| Formula | Symmetry | Case | experiment | Theory | Remark | Total magnetic moment per atom [μ_B/atom] |
|---|---|---|---|---|---|---|
| monoclinic F5 Sr1 Ti1 | No. 15 | at 1.5 GPa | - | r2SCAN+D3(BJ) | - | 0.14 |
| trigonal La1 Mn1 O6 Sb1 | No. 149 | ε_biax = -2% in the (10-10) plane | - | LDA | - | 0.33 |
| MgFeNi2C | P4/mmm | -1% uniaxial strain along [100] | - | MS-PBEl | - | 0.36 |
| tetragonal Au1 Co1 Ni1 | No. 107 | - | - | HSE06 | doubtful: the cell isn't fully relaxed | 1.00 |
| cubic Cu2 Ni1 Rh1 | No. 225 | fixed RhNiZn2 cell | - | WC | - | 0.30 |
| CrAu2Pd | P4/mmm | - | - | HSE06 | - | 1.10 |
| tetragonal Mg3 Rh1 Sc4 | No. 123 | - | - | SOGGA11 | doubtful | 0.00 |
| cubic Fe3 Ge1 | No. 225 | uniaxially strained by -2.4% along [111] | unstrained Fe3 Ge1 (Fm-3m): saturation moment per atom 1.323 μB (saturation magnetisation) | HSE06 | - | 2.09 |
| Ruddlesden-Popper Sr3Fe2O6 | No. 139 | strained +4.5% in shear between [001] and [110] | - | PBEsol | not the ground state | 0.76 |
| tetragonal Fe1 O1 Pd1 Te1 | No. 129 | - | - | PBEsol+SOC | - | 0.77 |
| hexagonal Ce1 Cu1 Ge1 | No. 194 | - | saturation moment per atom 0.4 μB (powder, 4.2 K, magnetization to 35 T extrapolated to zero field) | HSE06 | - | 0.34 |
| MnCoAl | P4/nmm | - | - | HSE12 | doubtful: it relaxed to a cell whose proportions differ from the given one's by over 8% | 1.97 |
| Mg2CoO3 | P-3m1 | - | - | PBEsol | - | 0.50 |
| orthorhombic Al1 Cu1 F5 | No. 71 | - | - | vdW-DF2 | - | 0.14 |
| trigonal O2 S1 Sm2 | No. 164 | - | - | PBEsol | - | 2.00 |
| NiAu2In | P4/mmm | on the lattice of PdAu2In | - | r²SCAN | - | 0.08 |
| rhombohedral F6 Fr1 Ru1 | No. 166 | - | - | PBEsol+SOC | - | 0.37 |
| rhombohedral Ba2 La1 O6 Ru1 | No. 148 | - | - | TASK | not the ground state | 0.30 |
| hexagonal Co6 Mo1 Ta1 | No. 187 | fixed TaMoRh6 cell | - | AM05 | doubtful | 0.43 |
| CoIrNi2Cu8 | I4/mmm | - | - | r²SCAN | - | 0.24 |
| orthorhombic Ag2 Sc1 Ti1 | No. 51 | - | - | HSE06 | - | 0.41 |
| L12 Pt3Ni | - | strained +6.75% in shear between [110] and [001] | - | r2SCAN+rVV10 | - | 0.40 |
| PdNi2Ga | P4/mmm | - | - | MS-PBEl | - | 0.24 |
| cubic Cr1 Ir3 | No. 221 | uniaxially strained by +1% along [111] | - | optB86b-vdW | - | 0.31 |
| triclinic Fe1 N4 | No. 2 | ε_biax = -1% in the (001) plane | - | r²SCAN | - | 0.00 |
| MnCo5Ni2 | I4/mmm | - | - | WC | - | 1.53 |
| trigonal Mo1 N4 Ti1 Zr2 | No. 156 | - | - | PBEsol | - | 0.03 |
| Cs2MoOBr5 | I4mm | +1.5% biaxial strain in the (001) plane | - | r²SCAN | - | 0.11 |
| hexagonal Br2 Dy1 H1 | No. 194 | - | - | LDA | - | 1.25 |
| Cs2PuBr6 | P-3m1 | - | - | HSE06+SOC | - | 0.40 |
| Co7Ga | Fm-3m | - | - | HSE06 | - | 1.52 |
| C38-type MnAlGe | - | uniaxially strained by +2% along [001] | unstrained MnAlGe (Cu2Sb type, P4/nmm): saturation moment per atom 0.567 μB (spontaneous moment) | PBEsol+SOC | - | 0.72 |